DFT results

According to DFT-HSE06, ordered In0.5Ga0.5Se in Cm, #8 has a mean interatomic distance between gallium and its 4 nearest neighbouring atoms of 2.426 Å.
According to rVV10, ZrPt2S2Se4 in P3m1 has a single-crystal elastic constant C33 of 36.47 GPa, a single-crystal elastic constant C44 of 17.18 GPa and a Poisson's ratio from the Hill-averaged bulk and shear moduli of 0.248.
According to rVV10, Hf2TiSe6 in R-3, #148 has a single-crystal elastic constant C44 of 11.67 GPa and a Poisson's ratio from the Hill-averaged bulk and shear moduli of 0.240.
According to GFN1-xTB (tight binding), GaAl3As3Sb in R3m, #160 has a Debye temperature from elastic constants of 274.8 K.
At the DFT-r2SCAN level, Pt2Cu5Ni in I4/mmm (-2% biaxial strain in the (100) plane) (remark: without LO-TO splitting) shows a highest Γ-point phonon frequency of 278 cm⁻¹.
According to DFT-r2SCAN, ZrHf2Mo in P4/mmm, #123 has a crystallographic density D_x of 10.98 g/cm3, an average nearest-neighbour interatomic distance of 2.920 Å, a lattice parameter a of 3.354 Å, a lattice constant c of 7.310 Å and a mean Hf-site bond distance (CN = 13) of 3.119 Å.
At the DFT-r2SCAN level, CoCu2Sn2 in P-6m2, #187 (remark: without LO-TO splitting) shows a highest Γ-point phonon frequency of 263 cm⁻¹.
At the MACE-MPA-0 (machine-learned potential) level, AlY2LuO6 in P3m1, #156 (remark: without LO-TO splitting) shows a highest Γ-point phonon frequency of 678 cm⁻¹.
At the optPBE-vdW level, WHfMoO6 in P1, #1 (remark: not the ground state) shows a mean atomic volume of 18.3 A^3/atom.
According to DFT-r2SCAN, K3O4F in I4/mmm, #139 has a formation energy of -1.32 eV atom⁻¹.
According to r2SCAN+SOC, La2S3 in Pnma has a mean atomic volume of 25.3 A^3/atom. As measured, it has a volume of 25.78 Å³/atom (diffraction).
According to DFT-r2SCAN, BaSr3Ni4Si4 in I4mm, #107 (at a pressure of 4 GPa) has a mean atomic volume of 20.2 A^3/atom.
At the optB88-vdW level, Ag2CuSbS4 in I-4, #82 shows a theoretical band gap of 0.00 eV.
According to DD-RSH-CAM, MgHfIrGa in F-43m has a theoretical band gap of 1.28 eV.
At the PET-MAD-S 1.6 (machine-learned potential) level, LiHfRhSi in F-43m, #216 shows a longitudinal acoustic velocity (polycrystalline average) of 4.992 km/s, a polycrystalline transverse sound velocity of 2.544 km/s and a Debye temperature from elastic constants of 349.1 K.
At the DFT-PBEsol level, BaSrSbCl in R3m shows a Debye temperature from elastic constants of 161.7 K.
According to PET-MAD-S 1.6 (machine-learned potential), NaGaIn2I6 in R-3 (remark: without LO-TO splitting) has a highest Γ-point phonon frequency of 145 cm⁻¹.
According to BEEF-vdW, K3RbTl4S4 in P3m1, #156 has an electron effective mass m* of 0.37 mₑ.
At the DFT-HSE06 level, Hf2MnFeRu4 in I4/mmm shows a N(E) within ~0.2 eV of E_F of 0.388 states/eV per atom, a spin polarization around the Fermi energy of 56.81 % and a maximum site-projected spin moment of 4.090 μ_B.
According to DFT-PBEsol, Ga3AlBP5 in R3m, #160 (-2.25% uniaxial deformation along [11-20]) has a strain energy of 4.222 meV per atom and a uniaxial stress (tension positive) of -3.297 GPa.
At the rVV10 level, Ge2SSe2Te in P3m1, #156 (remark: without LO-TO splitting) shows a highest Γ-point phonon frequency of 320 cm⁻¹.
According to DFT (LDA), tetragonal GeAs has a mean atomic volume of 19.5 A^3/atom.
According to PET-OMAD-S (machine-learned potential), NbPtGa in F-43m, #216 (+2% axial strain along [001] at fixed cross-section) has a strain energy of 5.126 meV per atom and a uniaxial stress (tension positive) of 4.497 GPa.
According to DFT-PBEsol, Ti3MoRu2 in P4/mmm, #123 has a K_0 of 216 GPa.